DFT results

Within HSE06, Hf3SiO8 (P2/m) (at 3 GPa) is found to have a calculated band-gap energy of 4.64 eV. NaAsSeTe (R3m) (on the lattice of NaSbSeTe) was studied in HSE06@PBE, where its calculated band-gap energy equals 1.01 eV. Within GW (G0W0 from PBEsol), ordered Mg$_{0.5}$Zn$_{0.5}$SnO$_3$ (R3) is found to have a calculated band-gap energy of 4.07 eV. Within HSE06, Al$_2$Ga$_3$ScN$_6$ (P3m1) is found to have a calculated band-gap energy of 3.92 eV. Within r2SCAN, double perovskite Cs2AgInBr6 (Fm-3m) is found to have a calculated band-gap energy of 0.72 eV. Measurements on Cs2AgInBr6 (Fm-3m) find an optical gap of 2.36 eV (powder, diffuse reflectance). Ta$_2$Zr (I4/mmm) (+3% uniaxial strain along [001], other dimensions held) was studied in PBE, where its calculated band-gap energy equals 0.00 eV. Lu$_3$Sb$_5$O$_{12}$ (I$\bar{4}$3m) was studied in r²SCAN0, where its calculated band-gap energy equals 5.12 eV. Within PBE0@PBE, tetragonal tungsten(VI) oxide (P4/nmm) is found to have a calculated band-gap energy of 2.80 eV. As measured, WO3 (P21/c) has a band gap of 2.75 eV. Within PBE, Zr$_2$HfO$_6$ (Immm) (at 2.5 GPa) is found to have a calculated band-gap energy of 3.65 eV. Within r2SCAN, gallium nitride (+1.6% biaxial strain in the (10-10) plane) is found to have a calculated band-gap energy of 1.83 eV. Experiment gives unstrained GaN (wurtzite, P63mc) a band gap of 3.3 eV. Within PBEsol0, W$_2$GaLiO$_8$ (P2/c) (+4.5% shear strain between [001] and [010]) (remark: doubtful: the step to a band edge, which was taken from another method's bands, may not hold here) is found to have a calculated band-gap energy of 5.42 eV. Within PBEsol, a sheet of CdTeMoO6 (+3% uniaxial strain in its plane, at right angles to a shortest lattice vector) is found to have a calculated band-gap energy of 3.18 eV. Within GFN1-xTB (tight binding), ordered Zr$_{0.25}$Ti$_{0.75}$O$_2$ (Immm) (-1% biaxial strain in the (001) plane) is found to have a calculated band-gap energy of 1.61 eV. ordered PbSnSTe$_{0.5}$Se$_{0.5}$ (Pmm2) (+3% biaxial strain in the (001) plane) was studied in WC, where its calculated band-gap energy equals 0.00 eV. Within r2SCAN, Cr$_3$NbC$_4$ (C2/m) (spins ferromagnetic) is found to have a calculated band-gap energy of 0.00 eV. Within PBEsol, TiNb3Co8 (P-4m2) is found to have a calculated band-gap energy of 0.00 eV.